Calculated properties

compound  symmetry  system  functional  remark  result  experiment
rhombohedral KNbO₃  R3m  -  DFT-HSE06  -  volume 13.0 Å³ per atom  KNbO3 (P4mm): volume 12.98 Å³/atom (diffraction)
chalcopyrite ZnGeAs2  I-42d  -  DFT-HSE06  -  calculated band gap 1.03 eV  band gap 1.15 eV
epsilon-Ti2N  P42/mnm  +2.4% biaxial strain in the (100) plane, other dimensions held  DFT-HSE06  -  calculated band gap 0.00 eV  -
S₃SeSn₇Te₃  R3m  -  SevenNet-0 (machine-learned potential)  -  bulk modulus 33 GPa  -
HfN₂Zr  C2/m  +0.5% isotropic strain within the (001) plane  DFT-r2SCAN  -  volume 11.9 Å³ per atom  -
Mo₂W₃  Fmmm  +1.5% uniaxial deformation along [001]  MS2  -  volume 15.8 Å³ per atom  -
PbHg2Te3  P-3m1  at 2 GPa  DFT-r2SCAN  -  change in volume -3.703 %  -
Zr2WTiTe8  C2/m  -  DFT-HSE06  -  calculated band gap 0.00 eV  -
Ba₂GeO₆Ta  P4/mmm  constrained to the Ba₂TaSnO₆ lattice  MACE-MPA-0 (machine-learned potential)  -  bulk modulus 100 GPa  -
K₂Se₅  C2/m  -  DFT-PBEsol  -  formation energy -0.59 eV per atom  -
AgTa  Pm-3m  constrained to the TaRu lattice  AM05  -  calculated band gap 0.00 eV  -
HfMn₂P₂  I4/mmm  -  HSEsol  -  bulk modulus 246 GPa  -
CdHgPb₂Se₄  I-42m  -  DFT-PBEsol  -  calculated band gap 0.32 eV  -
shandite-type In₂Ni₃Se₂  -  -  DFT-PBEsol  -  reflectance at 589 nm 46.04 %; refractive index at 589 nm 3.077; extinction coefficient at 589 nm 2.487; refractive index at 193 nm 1.271; extinction coefficient at 193 nm 2.295  -
Fe₅SiSn₂  Cmmm  +1.5% uniaxial deformation along [010]  DFT-PBEsol  not the ground state  net magnetic moment 0.20 μB per atom  -
Ca2GeS4  P21/m  +2.4% uniaxial strain along [001]  DFT-HSE06  -  volume 23.4 Å³ per atom  -
Ni2CuAl4  I4/mmm  -  DFT-PBEsol  -  bulk modulus 115 GPa  -
chalcopyrite CuGaS2  I-42d  -  DFT-r2SCAN  -  hole mass (harmonic mean over directions) 0.464 m_e  hole mass 0.69 m_e (chalcopyrite)
CoMoTiW  Imm2  constrained to the TiNbMoCo lattice  DFT-PBEsol  -  calculated band gap 0.00 eV  -
MgCd2HgSTe3  Pm  -  DFT-r2SCAN  -  formation energy -0.61 eV per atom  -
AuCrTe2  Cm  -  MACE-MPA-0 (machine-learned potential)  not the ground state  formation energy -0.11 eV per atom  -
AuCu5P  P4/mmm  -  PET-OMat-S (machine-learned potential)  -  lowest optical phonon at the zone centre (negative if imaginary) 83.73 cm⁻¹  -
Al₂BaO₆Sn  P4/mmm  -  DFT-r2SCAN  -  formation energy -2.50 eV per atom  -
GdPdSn₂  P4/nmm  -  DFT-PBEsol  -  formation energy -0.73 eV per atom  -